{"compound": "HgAg2GeSe3Te", "space_group": "Cm", "method": "HSE06", "calculated Eg^dir [eV]": 0.375}
{"compound": "In12AuPtSr2", "space_group": "I4/mmm", "method": "PET-OMAD-S (machine-learned potential)", "stiffness matrix element C44 [GPa]": 16.11, "Poisson's ratio (Voigt–Reuss–Hill average)": 0.355, "polycrystalline longitudinal sound velocity [km/s]": 3.016, "polycrystalline shear wave velocity [km/s]": 1.431, "Debye temperature derived from elastic moduli [K]": 162.0}
{"compound": "ZrSc2Zn", "space_group": "P4/mmm", "method": "SevenNet-l3i5 (machine-learned potential)", "stiffness matrix element C44 [GPa]": 27.99, "Poisson's ratio (Voigt–Reuss–Hill average)": 0.339, "polycrystalline longitudinal sound velocity [km/s]": 4.471, "polycrystalline shear wave velocity [km/s]": 2.208, "Debye temperature derived from elastic moduli [K]": 264.3}
{"compound": "InAu5Pd6", "space_group": "P2/m", "method": "PBEsol", "V/N [Å³/atom]": 15.9}
{"compound": "ZrV2O6", "space_group": "Cm", "system": "spins parallel", "method": "WC", "maximum site-projected spin moment [μB]": 0.838}
{"compound": "HgZn7Se7Te", "space_group": "P3m1", "method": "PET-OMat-S (machine-learned potential)", "V/N [Å³/atom]": 25.2}
{"compound": "NaCl-type InTe", "method": "WC+SOC", "near-Fermi-level density of states (DOS, window half-width ≈ 0.2 eV) [states/eV per atom]": 0.459, "⟨vF⟩ [10⁵ m/s]": 10.12}
{"compound": "Ga6Ni2Co3Rh", "space_group": "I4/mmm", "method": "optPBE-vdW", "near-Fermi-level density of states (DOS, window half-width ≈ 0.4 eV) [states/eV per atom]": 0.597, "spin polarization near the Fermi level [%]": -5.08, "maximum site-projected spin moment [μB]": 0.538}
{"compound": "TiSe2", "space_group": "P63mc", "system": "at 1 gigapascals", "method": "r²SCAN+D3(BJ)", "V/N [Å³/atom]": 21.6, "observed": "TiSe2 (P-3m1) at ambient pressure: volume = 21.80 Å³/atom (diffraction)"}
{"compound": "LaIn2NaP2", "space_group": "P-3m1", "method": "PET-OMAD-S (machine-learned potential)", "formation enthalpy [eV/atom]": -0.36}
{"compound": "CTe2", "space_group": "Pnma", "method": "HSE06+D3(BJ)", "electron effective mass m* [m_e]": 0.79}
{"compound": "V3IrRh", "space_group": "Cmmm", "method": "r2SCAN", "formation enthalpy [eV/atom]": -0.33}
{"compound": "Cs2GeClBr3", "space_group": "Immm", "system": "-3% (001) biaxial strain", "method": "HSE06", "longest Cl bond length in the first coordination shell [Å]": 2.587, "ε⊥ (normal to the (001) plane) [%]": 1.574}
{"compound": "Al6CoLa", "space_group": "P4/mmm", "system": "lattice parameters set to LaCoGa6 values", "method": "HSE03", "stiffness matrix element C33 [GPa]": 197.0, "stiffness matrix element C44 [GPa]": 52.11, "Poisson's ratio (Voigt–Reuss–Hill average)": 0.253, "polycrystalline longitudinal sound velocity [km/s]": 6.566, "polycrystalline shear wave velocity [km/s]": 3.775, "Debye temperature derived from elastic moduli [K]": 475.6}
{"compound": "corundum-type In2O3", "space_group": "R-3c", "method": "BLYP", "V/N [Å³/atom]": 14.0, "observed": "volume = 12.61 Å³/atom (diffraction)"}
{"compound": "In4N2PAs", "space_group": "Pmm2", "system": "at 1.5 gigapascals", "method": "r2SCAN", "lattice parameter a [Å]": 3.875, "b lattice parameter [Å]": 7.764, "c-axis lattice parameter [Å]": 5.438, "calculated density [g/cm³]": 6.020, "average nearest-neighbor distance ⟨dNN⟩ [Å]": 2.306, "shortest N–neighbor distance in the first coordination shell [Å]": 2.234}